Computed values

Compound  Symmetry  Theory  V/N [Å3/atom]  observed
Co3Mo  Pm-3m  EAM (force field)  12  Co3Mo (P63/mmc): volume = 11.69 Å³/atom (diffraction)